| Crystal | Symmetry | Case | Method | Remark | Result | expt. |
|---|---|---|---|---|---|---|
| CsTmZnTe3 | Cmcm | - | r2SCAN | 4f levels left out | calculated band gap 1.78 eV | - |
| BeTe | F-43m | - | vdW-DF-cx | - | calculated least direct gap 3.66 eV | smallest direct gap = 4.1 eV (zinc blende, 300 K, optical reflection) |
| rock-salt magnesium sulphide | Fm-3m | using the r²SCAN-relaxed structure | r2SCAN with independent particles and HSE06's gap | - | electronic permittivity 5.05 | electronic permittivity = 5.11 (rock-salt) |
| Cs2MgSn3Se8 | P212121 | on the r2SCAN+rVV10 structure | HSE06 | it relaxed far from the starting structure | calculated least direct gap 2.15 eV | band gap = 1.92 eV (orthorhombic) |
| zinc-blende cuprous chloride | F-43m | - | r2SCAN | - | lattice constant a 5.351 Å | a = 5.406 Å (γ, cubic, 298 K) |
| potassium copper thorium sulfide K3Cu3Th2S7 | Cmcm | - | AM05 | - | calculated band gap 1.34 eV | optical gap = 2.49 eV (at an unstated temperature, by optical spectroscopy) |
| NaCl-type ytterbium monosulfide | - | - | PBE+D3 | without LO-TO splitting | highest zone-center phonon frequency 239 cm-1 | zone-centre TO phonon = 203 cm⁻¹ (77 K, IR) |
| hexaindium heptasulfide | P2_1/m | - | r2SCAN+rVV10 | - | formation energy -0.72 eV/atom | - |
| TmNi2B2C | I4/mmm | - | r2SCAN+D4 | - | lattice constant a 3.453 Å; lattice constant c 10.466 Å | a = 3.49, c = 10.628 Å (5 K, 11B-enriched, neutron powder diffraction) |
| rock-salt CoO | Fm-3m | - | revPBE | - | spin moment of Co 2.38 μB | ordered moment = 3.8 μB (rock salt, for Co) |
| table salt | - | using the r²SCAN-relaxed structure | HSE06 with spin-orbit coupling | - | calculated band gap 6.51 eV | band gap = 8.6 eV (298 K) |
| frankdicksonite (barium fluoride) | - | - | vdW-DF-cx | without LO-TO splitting | highest zone-center phonon frequency 242 cm-1 | highest zone-centre phonon = 240.9 cm⁻¹ (fluorite, single crystal, 300 K, Raman spectroscopy) |